Formula & Space group & System & Theory & Remark & Result & experiment \\
\hline
Ti$_2$PdNi$_2$ & P4/mbm & (100) surface plane, d$_{slab}$ = 6.7 Å & TM & - & computed energy band gap 0.00 eV & - \\
VNi & P4/nmm & (001) surface plane, d$_{slab}$ = 10.8 Å & r²SCAN & - & computed energy band gap 0.00 eV & - \\
Pt$_7$Ag$_5$ & P2/m & - & EAM (force field) & - & B$_0$ 191 GPa & - \\
monoclinic KO3Cl & P21/m & - & MACE-MPA-0 (machine-learned potential) & - & enthalpy of formation -0.93 eV/atom & formation enthalpy = -397.7 kJ/mol, or -0.8244 eV/atom (298.15 K, National Bureau of Standards evaluation of thermochemical measurements) \\
Hf$_2$MnB$_2$ & P4/mbm & $\mathrm{Cu_{Mn}}$, substituted fraction x = 1/6 & PET-OMat-S (machine-learned potential) & - & energy of substitution 0.45 eV & - \\
AuAg5Te8 & I-4 & neutral Au interstitial, 28-atom cell, from the pure elements & r²SCAN+SOC & doubtful: it includes the strain energy of another functional's geometry & energy of formation 0.71 eV & - \\
Sr$_2$Au$_3$AgAl$_4$ & C222 & $\mathrm{Cd_{Al}}$ (site 3 of 3), substituted fraction x = 1/12 & optB88-vdW & - & density of states within about 0.4 eV of the Fermi energy 0.476 states/eV per atom & - \\
VPt$_8$ & I4/mmm & (110) surface plane, d$_{slab}$ = 5.9 Å & GGA-PBEsol & - & specific surface energy 2.07 J/m^2 & - \\
ordered Cs$_2$PdTe$_{0.5}$Se$_{1.5}$ & Pm & - & HSE06 & - & computed energy band gap 1.88 eV & - \\
SrCuInS$_3$ & Cmcm & - & GGA-PBEsol & - & computed largest E$_g$ near the Fermi energy 0.581 eV; computed energy gap between occupied and unoccupied states 0.581 eV & - \\
Ga$_2$AlB$_2$As$_5$ & R3m & (11$\bar{2}$0) surface plane, d$_{slab}$ = 7.5 Å & LDA & doubtful: it includes the strain energy of another functional's geometry & specific surface energy 0.69 J/m^2 & - \\
SnPtSe4 & C2/m & - & rev-vdW-DF2 & - & mean atomic volume 23.9 A^3/atom & - \\
Ba$_5$Ga$_5$Sn & P$\bar{6}$m2 & $\mathrm{Hg_{Ga}}$ (3-fold site), substituted fraction x = 1/20 & GGA-PBEsol & - & density of states within about 0.4 eV of the Fermi energy 0.420 states/eV per atom & - \\
chalcopyrite CuAlSe2 & I-42d & Ir substituting for Cu, 1 in 10 & r²SCAN & - & length of lattice vector a 5.616 Å; lattice constant c 11.00 Å; average distance from the impurity site to the 4 nearest atoms 2.488 Å; relative change in volume per atom 0.354 % & - \\
ZrMn$_4$In & F$\bar{4}$3m & $\mathrm{Hf_{Zr}}$, substituted fraction x = 1/4 & r²SCAN & - & length of lattice vector a 7.458 Å; average distance from the impurity site to the 16 nearest atoms 3.113 Å; relative change in volume per atom -0.519 % & - \\
TiNbMo$_6$ & Amm2 & neutral $\mathrm{H_{i}}$, 32-atom supercell & GGA-PBEsol & - & density of states within about 0.4 eV of the Fermi energy 0.582 states/eV per atom & - \\